First-principles data

Within optB88-vdW, Ca<sub>5</sub>Te<sub>3</sub>SSe (Cm, No. 8) is found to have a calculated smallest valence-to-conduction band gap at the same k-point of 2.010 eV.
Sc<sub>3</sub>InO<sub>6</sub> (R-3, No. 148) was studied in r2SCAN, where its average volume per atom equals 12 A^3/atom.
Ca2PdCuAl4 (Amm2) was studied in HSE06, where its calculated E<sub>gap</sub> equals 0.0 eV.
In the lab, Ca2NH (Fd-3m) shows a volume of 16.28 Å³/atom (293 K, diffraction). Ca<sub>2</sub>NH (P-3m1, No. 164) was studied in HSE06, where its average volume per atom equals 16 A^3/atom.
LiCuGa<sub>2</sub>Se<sub>2</sub>S<sub>2</sub> (C2, No. 5) was studied in TM (remark: doubtful: it includes the strain energy of another functional's geometry), where its enthalpy of mixing ΔH<sub>mix</sub> from the I-42m end members LiCuGa<sub>2</sub>Se<sub>4</sub> and LiCuGa<sub>2</sub>S<sub>4</sub> equals 2.028 meV atom⁻¹.
Within LDA, Ti<sub>2</sub>V<sub>2</sub>Au (I4/mmm, No. 139) is found to have a N(E) within ~0.2 eV of E<sub>F</sub> of 0.975 states/eV per atom.
Within HSE06+D3(BJ), Hf<sub>2</sub>TiSe<sub>3</sub>Te<sub>3</sub> (P3m1, No. 156) (at 1.5 GPa) is found to have a N(E) within ~0.2 eV of E<sub>F</sub> of 0.197 states/eV per atom.
Within PBEsol, Cr3Ir (Pm-3n) (remark: without LO-TO splitting) is found to have an ω<sub>max</sub>(Γ) of 261 cm-1.
Within HISS, LaCd<sub>2</sub>HgSi (I4mm, No. 107) is found to have a calculated E<sub>gap</sub> of 0.0 eV.
Within PBEsol, MgZn<sub>5</sub>O<sub>6</sub> (P-3m1, No. 164) (+0.5% uniaxial strain along [0001]) is found to have a total energy per atom referenced to zero strain of 0.180 meV atom⁻¹ and a uniaxial stress (+ tensile, − compressive) of 1.207 GPa.
Within PBEsol, Hg<sub>4</sub>CdSe<sub>2</sub>Te<sub>3</sub> (Imm2, No. 44) (+1% biaxial strain in the (010) plane, other dimensions held) is found to have a total energy per atom referenced to zero strain of 1.987 meV atom⁻¹ and a mean in-plane stress (negative in compression) of 0.972 GPa.
HfPtAu<sub>2</sub> (P4/mmm, No. 123) was studied in PBEsol (remark: without LO-TO splitting), where its ω<sub>max</sub>(Γ) equals 137 cm-1.
Ir<sub>2</sub>Hg<sub>5</sub> (C2/m, No. 12) was studied in PET-OMAD-S (machine-learned potential), where its softest optical mode frequency at q = 0 (negative if unstable) equals 38.29 cm-1.
Within PBEsol, Ba<sub>2</sub>Ag<sub>2</sub>SeTeF<sub>2</sub> (P4mm, No. 99) is found to have a softest optical mode frequency at q = 0 (negative if unstable) of 43.93 cm-1, a direction-averaged optical dielectric constant of 6.218 and a long-wavelength index of refraction (isotropic average) of 2.494.
Within vdW-DF-cx, MgZr<sub>2</sub>Al (P4/mmm, No. 123) (remark: doubtful: it includes the strain energy of another functional's geometry) is found to have a formation enthalpy of -0.2 eV atom⁻¹.
WV<sub>3</sub>C<sub>4</sub> (Pmm2, No. 25) was studied in r2SCAN, where its density ρ equals 8.373 g cm⁻³, its mean NN distance equals 2.123 angstrom, its lattice parameter along the a axis equals 2.709 angstrom, its unit-cell parameter b equals 5.703 angstrom, its length of lattice vector c equals 4.939 angstrom and its average distance from the V site to its 6 nearest neighbors equals 2.124 angstrom.